| crystal | space group | case | theory | remark | result | measured |
|---|---|---|---|---|---|---|
| Sn2TeS6 | P-31m | - | r2SCAN | - | computed largest eigenvalue gap in the neighborhood of the Fermi level 0.983 eV; computed HOMO-LUMO energy gap ΔEHL 0.983 eV | - |
| HgAl2S4 | I-4 | Ge substituting for Al (site 2 of 2), 1 in 16 | HSE06 | - | computed largest eigenvalue gap in the neighborhood of the Fermi level 2.199 eV; computed HOMO-LUMO energy gap ΔEHL 0.759 eV; net magnetic moment of the simulation cell (spin only) 1 μ_B; largest on-site spin moment 0.180 μ_B | - |
| Pb₈S₃SeTe₄ | R-3m, no. 166 | - | HLE17 | - | computed largest eigenvalue gap in the neighborhood of the Fermi level 1.313 eV; computed HOMO-LUMO energy gap ΔEHL 1.313 eV | - |
| HgZnSSe | Pm, no. 6 | - | DD-r2SCANH | - | computed largest eigenvalue gap in the neighborhood of the Fermi level 1.147 eV; computed HOMO-LUMO energy gap ΔEHL 1.147 eV | - |
| matlockite-type bismuth oxychloride | - | - | HSE06@PBE | - | computed largest eigenvalue gap in the neighborhood of the Fermi level 3.555 eV; computed HOMO-LUMO energy gap ΔEHL 3.555 eV | band gap 3.2 eV (approximate value) |
| BeZnGe₂N₄ | I-4, no. 82 | germanium-site tin (Sn(Ge)) (site 2 of 2), 1 of 10 replaced | DD-r2SCANH | - | computed largest eigenvalue gap in the neighborhood of the Fermi level 4.090 eV; computed HOMO-LUMO energy gap ΔEHL 4.090 eV | - |
| Zr₂TiGeO₈ | I-4, no. 82 | neutral native zirconium interstitial (Zrᵢ), 24-site supercell | HSE06 | doubtful: two programs disagree under PBEsol | computed largest eigenvalue gap in the neighborhood of the Fermi level 2.704 eV; largest on-site spin moment 0.765 μ_B | - |
| CsCaAt₃ | Cmcm, no. 63 | astatine-site iodine (I(At)) (4-fold site), x_I = 8.33% | HSE06 | - | computed largest eigenvalue gap in the neighborhood of the Fermi level 3.693 eV; computed HOMO-LUMO energy gap ΔEHL 3.693 eV | - |
| Mg₂Ni₃O₈ | C2/m, no. 12 | oxygen-site sulfur (S(O)) (next to 1 Mg and 2 Ni), 1 of 16 replaced | HSE06 | - | computed largest eigenvalue gap in the neighborhood of the Fermi level 0.622 eV; computed HOMO-LUMO energy gap ΔEHL 0.000 eV; net magnetic moment of the simulation cell (spin only) 2 μ_B; largest on-site spin moment 0.863 μ_B | - |
| Si2GeSn | I212121 | neutral Sn-on-Si antisite (next to 2 Ge and 2 Si), 32-atom cell | revPBE0 | - | computed largest eigenvalue gap in the neighborhood of the Fermi level 1.469 eV; computed HOMO-LUMO energy gap ΔEHL 1.469 eV | - |
| geikielite (magnesium titanate) | - | magnesium-site gallium (Ga(Mg)), 1 of 8 replaced | HSE06 | - | computed largest eigenvalue gap in the neighborhood of the Fermi level 4.641 eV; computed HOMO-LUMO energy gap ΔEHL 0.188 eV; net magnetic moment of the simulation cell (spin only) 1 μ_B; largest on-site spin moment 0.127 μ_B | undoped MgTiO3 (R-3): band gap 3.7 eV (298 K) |
| Pb₂SeS | P4/nmm, no. 129 | lead-site antimony (Sb(Pb)) (next to 1 S and 5 Se), 1 of 16 replaced | r2SCAN | - | computed largest eigenvalue gap in the neighborhood of the Fermi level 0.493 eV; computed HOMO-LUMO energy gap ΔEHL 0.000 eV | undoped PbS0.5Se0.5 (alloy, Fm-3m): band gap 0.33 eV (300 K) |
| TiSiO4 | F-43m | Hf substituting for Ti, 12.5% Hf | DD-r2SCANH | - | computed largest eigenvalue gap in the neighborhood of the Fermi level 8.677 eV; computed HOMO-LUMO energy gap ΔEHL 8.677 eV | - |
| TlOCl | - | S substituting for Cl in a sheet, 1 in 8 | HSEsol | - | computed largest eigenvalue gap in the neighborhood of the Fermi level 1.698 eV; computed HOMO-LUMO energy gap ΔEHL 1.698 eV; net magnetic moment of the simulation cell (spin only) 1 μ_B; largest on-site spin moment 0.785 μ_B | - |
| Cd₇HgS₆Se₂ | P3m1, no. 156 | selenium-site tellurium (Te(Se)) (next to 1 Cd and 3 Hg), 1 of 6 replaced | B3PW91 | - | computed largest eigenvalue gap in the neighborhood of the Fermi level 1.283 eV; computed HOMO-LUMO energy gap ΔEHL 1.283 eV | - |
| TiSi₇C₈ | P3m1, no. 156 | - | B3PW91 | - | computed largest eigenvalue gap in the neighborhood of the Fermi level 1.959 eV; computed HOMO-LUMO energy gap ΔEHL 1.959 eV | - |
| chalcopyrite CdSnP2 | I-42d | Te substituting for Cd, 1 in 8 | PBEsol | - | computed largest eigenvalue gap in the neighborhood of the Fermi level 0.304 eV; computed HOMO-LUMO energy gap ΔEHL 0.304 eV | undoped CdSnP2 (chalcopyrite, I-42d): band gap 1.17 eV |
| tetragonal SrTiO3 | I4/mcm | - | HSE06 | - | computed largest eigenvalue gap in the neighborhood of the Fermi level 3.366 eV; computed HOMO-LUMO energy gap ΔEHL 3.366 eV | band gap 3.26 eV (perovskite, single crystal, 3 K, optical absorption) |
| NaYO₂ (sodium yttrium oxide) | C2/c, no. 15 | neutral sodium-on-yttrium antisite (Na(Y)) (site 2 of 2), 32-site supercell | r2SCAN | - | computed largest eigenvalue gap in the neighborhood of the Fermi level 5.067 eV; computed HOMO-LUMO energy gap ΔEHL 0.000 eV | - |
| Sr3Al2P4 | C2/c | Se substituting for P (site 1 of 2), 1 in 16 | HSE06 | - | computed largest eigenvalue gap in the neighborhood of the Fermi level 1.998 eV; computed HOMO-LUMO energy gap ΔEHL 0.000 eV | - |
| Sr₂LuBiO₆ | R-3, no. 148 | bismuth-site tin (Sn(Bi)), 1 of 4 replaced | PBEsol | - | computed largest eigenvalue gap in the neighborhood of the Fermi level 1.894 eV; computed HOMO-LUMO energy gap ΔEHL 0.000 eV | - |
| SrNiH₆ | R-3m, no. 166 | neutral strontium monovacancy (V(Sr)), 32-site supercell | LDA | - | computed largest eigenvalue gap in the neighborhood of the Fermi level 0.435 eV; computed HOMO-LUMO energy gap ΔEHL 0.000 eV | - |
| In3Ga3Al2N8 | C222 | - | DD-r2SCANH | - | computed largest eigenvalue gap in the neighborhood of the Fermi level 2.587 eV; computed HOMO-LUMO energy gap ΔEHL 2.587 eV | - |
| Cs2MgH4 | I4/mmm | neutral Cs vacancy, 63-atom cell | BEEF-vdW | - | computed largest eigenvalue gap in the neighborhood of the Fermi level 3.314 eV; computed HOMO-LUMO energy gap ΔEHL 0.000 eV | - |
| Cs6AlSb3 | P21/m | Ge substituting for Sb (8-fold site), 1 in 12 | SCAN0 | doubtful: the step to a band edge, which was taken from another method's bands, may not hold here | computed largest eigenvalue gap in the neighborhood of the Fermi level 1.800 eV; computed HOMO-LUMO energy gap ΔEHL 1.800 eV | - |
| Ga₈PAs₅Sb₂ | Pmm2, no. 25 | arsenic-site germanium (Ge(As)) (site 2 of 3), 1 of 10 replaced | HSE06 | - | computed largest eigenvalue gap in the neighborhood of the Fermi level 0.846 eV; computed HOMO-LUMO energy gap ΔEHL 0.000 eV | - |
| InAl3As3Sb | Pm | neutral In vacancy, 32-atom cell | LDA | - | computed largest eigenvalue gap in the neighborhood of the Fermi level 0.485 eV; computed HOMO-LUMO energy gap ΔEHL 0.000 eV | - |
| CdZnS₂ | Cm, no. 8 | neutral cadmium monovacancy (V(Cd)) (site 2 of 2), 32-site supercell | HISS | - | computed largest eigenvalue gap in the neighborhood of the Fermi level 2.331 eV; computed HOMO-LUMO energy gap ΔEHL 0.222 eV; largest on-site spin moment 0.473 μ_B | - |
| SrYCuSe3 | Cmcm | Pd substituting for Cu, 25% Pd | PBEsol | - | computed largest eigenvalue gap in the neighborhood of the Fermi level 0.892 eV; computed HOMO-LUMO energy gap ΔEHL 0.000 eV | - |
| BaNiO₃ (barium nickelate) | P6₃mc, no. 186 | nickel-site tungsten (W(Ni)), 1 of 6 replaced | RS-DDH | - | computed largest eigenvalue gap in the neighborhood of the Fermi level 2.596 eV; computed HOMO-LUMO energy gap ΔEHL 2.596 eV; net magnetic moment of the simulation cell (spin only) 2 μ_B; largest on-site spin moment 1.599 μ_B | - |
| CaPdF₄ | I4/mcm, no. 140 | calcium-site strontium (Sr(Ca)), 1 of 4 replaced | r2SCAN0 | doubtful | computed largest eigenvalue gap in the neighborhood of the Fermi level 4.596 eV | - |
| Mg₂HfO₄ | Fd-3m, no. 227 | oxygen-site nitrogen (N(O)), x_N = 3.12% | HSE06 | doubtful: the cells may be in different spin or electronic states, so their differences needn't come from the stated change | computed largest eigenvalue gap in the neighborhood of the Fermi level 3.114 eV; computed HOMO-LUMO energy gap ΔEHL 2.019 eV | - |